DFT results

r2SCAN run on GeSSe (P3m1), sheet, 2 layers (remark: doubtful) finished: ionization potential (IP) = 6.3 eV
LDA run on monoclinic AlInCu2O4 (C2/m, No. 12) finished: G_VRH = 56.48 GPa, Hill-averaged Young's modulus = 152.8 GPa, Poisson's ratio νH in the Hill approximation = 0.353, polycrystalline longitudinal sound velocity = 6.392 km s⁻¹, polycrystalline shear wave velocity = 3.048 km s⁻¹
r2SCAN run on tetragonal Sn3C2Ge (I-4m2, No. 119), point defect V_Sn× (2-fold site), 30-atom supercell, referenced to the pure elements (remark: doubtful: it includes the strain energy of another functional's geometry) finished: energy of formation = 0.5 eV
vdW-DF-cx run on ReVSi4, (100) thin film, ~8 Å slab cut parallel to the {001} planes of the tetragonal parent structure finished: electron work function = 4.5 eV
MACE-MPA-0 (machine-learned potential) run on orthorhombic Ni2Co3Si10 (Immm, No. 71) finished: enthalpy of formation = -0.5 eV atom⁻¹
PBEsol run on monoclinic Cu2Ni5Co (Pm, No. 6) finished: density of electronic states g(E) within roughly 0.4 eV on either side of the Fermi level = 1.175 states/eV per atom, spin polarization P close to the Fermi level = -62.41 %, largest on-site spin moment = 1.742 Bohr magnetons, Ni3Cu–Co3Cu mixing energy (R-3m endmembers as reference) = 3.330 meV atom⁻¹
PBE+D3(BJ) run on monoclinic SnMg2Br6 (C2/m, No. 12) finished: electron band mass = 1.17 mₑ
PET-OMat-S (machine-learned potential) run on trigonal Ga2InScO6 (P-3m1, No. 164), point defect Ge_Ga, 1/6 substitution finished: substitution energy E_sub = 1.4 eV
PBEsol run on MoS2 (molybdenum disulfide), ultrathin sheet finished: lattice parameter along the a axis = 3.140 Å, mean NN distance = 2.391 Å, geometric thickness (center to center of the outermost atoms) = 3.119 Å, avg. distance from Mo to its 6 NNs = 2.391 Å
r2SCAN run on HfTi3N4 (R-3m) finished: lattice parameter along the a axis = 3.058 Å, lattice constant c = 29.81 Å
PBE run on trigonal MgCdTe2 (P3m1, No. 156), point defect Sb_Te (next to 1 Cd and 3 Mg), 1/18 substitution finished: lattice parameter along the a axis = 4.636 Å, lattice constant c = 7.620 Å, mean dopant-site bond length (CN = 4) = 2.800 Å, change in cell volume per atom = 0.028 %
PET-OMat-S (machine-learned potential) run on orthorhombic AlInSc3N5 (Imm2, No. 44), (010) facet, t_film = 6.7 Å finished: surface formation energy = 0.9 J/m2
PET-OMat-S (machine-learned potential) run on triclinic In6P3As2Sb (P1, No. 1), point defect In_i×, 24-atom supercell, referenced to the pure elements finished: energy of formation = 2.2 eV
PBE run on rhombohedral AlInAsSb (R3m, No. 160), (11-20) facet, t_film = 6.5 Å finished: ionization potential (IP) = 4.9 eV
optB88-vdW run on cubic PdSe2 (palladium diselenide) (Pa-3, No. 205), point defect Au_Pd, 1/8 substitution (remark: doubtful: it includes the strain energy of another functional's geometry) finished: substitution energy E_sub = 1.1 eV
LDA run on rhombohedral GeSb2S4 (R3m, No. 160), point defect Sb_i×, 28-atom supercell, referenced to the pure elements (remark: doubtful: it includes the strain energy of another functional's geometry) finished: energy of formation = 1.6 eV
TPSS run on low cristobalite (silica), (001) facet, t_film = 7.1 Å finished: computed Eg^dir = 3.978 eV [lab value: bulk SiO2 (P42/mnm): optical gap = 8.75 eV (single crystal, 290 K, optical absorption threshold)]
PBEsol run on MoWSe4, ultrathin sheet finished: ionization potential (IP) = 5.2 eV
PBEsol run on HfSn2Te3S2Se, sheet (remark: doubtful) finished: electron work function = 5.4 eV
r2SCAN run on rhombohedral Al4P3As (R3m, No. 160), point defect V_As×, simulation box of 32 atoms (remark: doubtful) finished: computed maximum gap around the Fermi energy = 0.657 eV
PBEsol run on orthorhombic Ni2GeSi (Pmc2_1, No. 26) finished: atomic volume = 12 Å^3/atom
vdW-DF run on Fe2PtPd (Pmmm) (remark: doubtful: it includes the strain energy of another functional's geometry) finished: enthalpy of formation = -0.1 eV atom⁻¹
PET-OMAD-S (machine-learned potential) run on orthorhombic Al2Ba3Si2 (Immm, No. 71), (010) facet, t_film = 10.2 Å finished: surface formation energy = 0.6 J/m2
PBE0@PBE run on cubic MgO (magnesium oxide) (Fm-3m, No. 225), (110) facet, t_film = 9.0 Å finished: computed energy gap = 4.3 eV [lab value: bulk MgO (Fm-3m): band gap = 7.8 eV (direct)]
PBE run on tetragonal IrRu (P4/mmm, No. 123) finished: G_VRH = 225.4 GPa, Hill-averaged Young's modulus = 551.8 GPa, Drude plasma energy ħω_p averaged over directions = 9.719 eV, ωp (basal plane) = 9.760 eV, c-axis unscreened plasma energy = 9.637 eV, orientation-averaged ρλ product = 3.966 10⁻¹⁶ Ω m²
PET-OMat-S (machine-learned potential) run on cubic YB6 (yttrium hexaboride) (Pm-3m, No. 221), point defect V_Y×, boron-rich, 28 atoms/cell finished: energy of formation = 0.0 eV
PBEsol run on cubic SnInNb6 (Pm-3, No. 200), point defect Sb_Sn, 1/4 substitution (remark: doubtful: the average over energy may be far from the value at the Fermi level itself, and can even change the other way) finished: density of electronic states g(E) within roughly 0.4 eV on either side of the Fermi level = 1.163 states/eV per atom
PBEsol run on HfTiSi2 (P21/m), (010) surface, 7.4 Å film finished: density of electronic states g(E) within roughly 0.2 eV on either side of the Fermi level = 0.583 states/eV per atom
PBE run on monoclinic GeS2O6 (P2_1/c, No. 14) (remark: doubtful) finished: orientationally averaged effective hole mass (harmonic average) = 3.733 mₑ
HSE06@PBE run on CuPt-ordered Ga2PAs (R3m), (11-20) surface, 6.0 Å film finished: computed Eg^dir = 1.257 eV [lab value: GaP0.5As0.5 (alloy, F-43m): smallest direct gap = 2.04 eV (polycrystal, 1e+17 carriers per cm³, 300 K, electroreflectance)]
CHGNet 0.3.0+D3(BJ) (machine-learned potential) run on rhombohedral Mo2Ta2O11 (R-3m, No. 166), ultrathin sheet, layer number N = 1 finished: cleavage energy Ecl = 0.5 J/m2
PBEsol run on monoclinic Al2GaIn2As5 (Cm, No. 8), point defect As_Al× (site 1 of 2), simulation box of 30 atoms (remark: doubtful) finished: total magnetic moment per cell = 0.101 Bohr magnetons, largest on-site spin moment = 0.013 Bohr magnetons